compound & symmetry & case & method & remark & result & experiment \\
\hline
Ti3Fe3CN5 & #156 & in the unit cell of Ti3Al3CN5 & r2SCAN meta-GGA & - & average distance from each atom to its closest neighbor 2.035 angstrom; average nearest-neighbor distance at the 6-coordinate Fe site 2.071 angstrom & - \\
TiGe2 & #139 & - & WC & - & volume 16 Å³/atom & TiGe2 (Fddd): volume = 15.97 Å³/atom (diffraction) \\
MgLa3S & #47 & - & HISS & - & N(E) within ~0.2 eV of E_F 0.689 states/eV per atom; shear modulus (VRH average) 15.01 GPa; Hill-averaged Young's modulus 39.30 GPa; Poisson's ratio from the Hill-averaged bulk and shear moduli 0.309; aggregate compressional wave velocity V_P 3.418 km s⁻¹; polycrystalline transverse sound velocity 1.798 km s⁻¹ & - \\
TlHgBr3 & #221 & - & PET-OMAD-S (machine-learned potential) & - & volume 33 Å³/atom & - \\
ordered Cs2Rb0.5K0.5As & #189 & - & HSE06 hybrid DFT & - & density 3.636 g/cc; average distance from each atom to its closest neighbor 3.661 angstrom; lattice constant a 10.52 angstrom; lattice parameter c 11.53 angstrom; average nearest-neighbor distance at the 11-coordinate As site 3.836 angstrom & - \\
Sc4AgCu2Zn & #166 & - & r2SCAN meta-GGA & - & bulk elastic modulus 90 GPa & - \\
Zn3S2Se & #186 & at p = 2 GPa & DFT (PBEsol) & - & median photon energy hν for optical transitions 5.909 eV & - \\
Pd2C & #140 & in the unit cell of Pd2B & DFT (PBEsol) & - & N(E) within ~0.2 eV of E_F 0.512 states/eV per atom & - \\
InTi4NiSe8 & #216 & in the unit cell of InCr4NiSe8 & DFT-LDA & - & total magnetic moment per atom 0.1 μ_B/atom & - \\
AlAsO4 & #20 & -1% (001) biaxial strain & DFT (PBEsol) & - & hole effective mass (harmonic mean over directions) 2.689 mₑ; strain-induced change in total energy 0.683 meV atom⁻¹; half-trace of the in-plane stress tensor (compression negative) -0.380 GPa & - \\
NiAgGa4 & #123 & - & HSE06 hybrid DFT & - & calculated bandgap 0.0 eV & - \\
ordered CaZn3Si0.5Ge0.5 & #38 & - & DFT-LDA & - & volume 17 Å³/atom & - \\
PuCd3 & Pm-3m & - & DFT-LDA & not the ground state & N(E) within ~0.4 eV of E_F 2.734 states/eV per atom; shear modulus (VRH average) 13.82 GPa; Hill-averaged Young's modulus 38.65 GPa; highest Γ-point phonon frequency of the simulation cell 118.4 cm^-1; highest spin magnetic moment among all atomic sites 5.223 μ_B; Poisson's ratio from the Hill-averaged bulk and shear moduli 0.399 & - \\
Sc2IrCoGa4 & Amm2 & - & BLYP & - & N(E) within ~0.2 eV of E_F 0.705 states/eV per atom & - \\
ordered IrAl0.5In0.5 & #164 & - & r2SCAN meta-GGA & - & density 14.31 g/cc; average distance from each atom to its closest neighbor 2.575 angstrom; lattice constant a 4.396 angstrom; average nearest-neighbor distance at the 14-coordinate Ir site 2.890 angstrom & - \\
ordered YAs0.75P0.25 & #221 & - & PET-OMat-S (machine-learned potential) & - & volume 24 Å³/atom & - \\
CaFeNiSi2 & #119 & -2% (001) biaxial strain & r²SCAN-L & - & N(E) within ~0.2 eV of E_F 0.416 states/eV per atom; strain-induced change in total energy 10.04 meV atom⁻¹; half-trace of the in-plane stress tensor (compression negative) -5.295 GPa & - \\
MgSnBi2 & I-42d & - & r2SCAN meta-GGA & - & volume 38 Å³/atom & - \\
V8CrMo & #12 & in the unit cell of TaV8Mo & HISS & - & calculated bandgap 0.0 eV & - \\
ordered HgSe0.5Te0.5 & #59 & - & r2SCAN meta-GGA & - & volume 26 Å³/atom & - \\
Na2CdMnCl6 & R3 & - & DFT-LDA & doubtful & hole effective mass (harmonic mean over directions) 1.389 mₑ & - \\
hanawaltite (Hg7O3Cl2) & - & +2% (001) biaxial strain & DFT-LDA & doubtful: it relaxed to a cell whose proportions differ from the given one's by over 8% & volume 21 Å³/atom & unstrained Hg7O3Cl2 (Pbcm): volume = 22.02 Å³/atom (diffraction) \\
Ag2CuRu2 & #139 & - & HSE06 hybrid DFT & - & bulk elastic modulus 125 GPa & - \\
Au2CuSn4 & #166 & - & r2SCAN meta-GGA & - & volume 23 Å³/atom & - \\